Computed values

| Formula | Space group | System | Functional | Remark | Result | experimental value |
|---|---|---|---|---|---|---|
| LiGaSn2O6 | R3 | - | r²SCAN | - | me* 0.29 m₀ | - |
| hexagonal Sc3PtGa3Si2 | P-62m, hexagonal | - | r²SCAN-L | - | calculated Eg 0.0 eV | - |
| Cu3Ag | I4/mmm | on the lattice of Pd3Ag | r²SCAN | - | ρph(300 K) in the ab plane 6.193 micro-ohm cm; ρc (phonon-limited, 300 K) 6.334 micro-ohm cm; EPC constant λ 0.416; electronic mean free path ℓ at 300 K 13.45 nm | - |
| monoclinic BaSr2NiO4 | C2/c, monoclinic | at a pressure of 7.5 GPa | HSE06 | - | lattice parameter a 11.19 Å; length of lattice vector b 7.488 Å; unit cell dimension c 6.562 Å; theoretical density 5.910 g/cm3; average nearest-neighbor distance ⟨dNN⟩ 2.171 Å; smallest first-neighbour distance of strontium 2.519 Å | - |
| rhombohedral GeAs2STe3 | R3m, rhombohedral | - | rVV10 | without LO-TO splitting | highest Γ-point phonon frequency 211 cm⁻¹ | - |
| HfSiC2 | Cm | - | r²SCAN | - | calculated direct gap Eg,dir 1.207 eV | - |
| monoclinic CuBSSe | Cc, monoclinic | - | PBEsol+U | - | directionally averaged hole effective mass (harmonic mean) 0.324 m₀; isotropic shear modulus μ (Hill approximation) 55.58 GPa; Young's modulus (Voigt–Reuss–Hill average) 142.1 GPa; Poisson's ratio (Hill) 0.279; longitudinal sound speed in the polycrystalline material 6.007 km s⁻¹ | - |
| orthorhombic MgScInZn | Pmmm, orthorhombic | - | OFR2 | - | formation energy per atom -0.3 eV/atom | - |
| rhombohedral cadmium carbodiimide (CdCN2) | R-3m, rhombohedral | uniaxially strained by +1.5% along [11-20] | PBEsol | without LO-TO splitting | highest Γ-point phonon frequency 2013 cm⁻¹ | - |
| cubic V7Ge | Pm-3, cubic | - | HISS | - | mean atomic volume 13 Å³ per atom | - |
| orthorhombic InGaS3 | Cmc21, orthorhombic | uniaxially strained by -2% along [100] | r²SCAN+D3(BJ) | - | lattice parameter a 3.687 Å; length of lattice vector b 19.40 Å; unit cell dimension c 6.179 Å; theoretical density 4.219 g/cm3; average nearest-neighbor distance ⟨dNN⟩ 2.322 Å; smallest first-neighbour distance of sulfur 2.230 Å | InGaS3 (Cmc21): a = 3.811, b = 19.06, c = 6.194 Å (on the paper's own axes) |
| orthorhombic LaPdIn2Si | Imm2, orthorhombic | - | TM | - | formation energy per atom -0.6 eV/atom | - |